First-principles data

MgCdZnO3 in Cm, monoclinic
functional: HSE06@PBE
calculated lowest direct bandgap: 2.439 eV

GeSb2Se4 in R3m, rhombohedral, isolated sheet, number of layers: 1
functional: HSE03
calculated lowest direct bandgap: 0.555 eV

w-boron nitride in P63mc, hexagonal, (11-20)-oriented surface, 10.2 Å thick film
functional: HSE06@PBE
calculated lowest direct bandgap: 5.801 eV
measured: BN (hexagonal (layered), P63/mmc): smallest direct gap = 6.42 eV (film, 300 K, photocurrent excitation spectroscopy)

ordered Bi2S0.5Se2.5 in Pm, monoclinic, isolated sheet, number of layers: 1
functional: HSE06@PBE
calculated lowest direct bandgap: 1.819 eV

HgSe (mercury selenide) in P3221, trigonal, (10-10)-oriented surface, 8.7 Å thick film
functional: PBE
calculated lowest direct bandgap: 1.186 eV
measured: bulk HgSe (F-43m): band gap = 0.0 eV (zero-gap material)

CuGaAsBr in R3m, rhombohedral
functional: GLLB-SC
calculated lowest direct bandgap: 1.074 eV

B2 rubidium bromide
functional: HSE06
calculated lowest direct bandgap: 5.570 eV
measured: RbBr (rock salt, Fm-3m): band gap = 7.2 eV (mostly low-temperature values)

brookite TiO2 in Pbca, (010) surface, 9.3 Å film
functional: HSE06
calculated lowest direct bandgap: 4.130 eV
measured: bulk TiO2 (brookite, Pbca): band gap = 3.0 eV